DFT results

BeBrCl (space group Pbam), -3% uniaxial strain along [001] by PBE+D3(BJ) → calculated energy gap 5.65 eV
MgSiSb₂ (space group Pna2₁) by HSE06@PBE → calculated energy gap 1.24 eV
potassium niobate (KNbO₃) (space group Pm3̄m) by HSE06@PBE → calculated energy gap 3.44 eV
ZnPbF₄ (space group Cmc2₁) by HSE06@PBE → calculated energy gap 6.19 eV
MgZn3O4 (space group Cc), -3% biaxial strain in the (001) plane by DFT (r2SCAN) → calculated energy gap 1.83 eV; vs experiment: Mg0.25Zn0.75O (alloy, wurtzite, P63mc): band gap 3.8 eV (film, 300 K, optical absorption)
CdI2-type magnesium bromide by PBE+D4 → calculated energy gap 4.38 eV; vs experiment: band gap 8.2 eV
Zr2PtNiSn2 (space group R3m), +3% uniaxial strain along [1-100], other dimensions held by GW (G0W0@PBE) → calculated energy gap 0.89 eV
Fe₃SSe₂ (space group P4/nmm), +0.8% (001) biaxial strain by DFT (LDA) → calculated energy gap 0.00 eV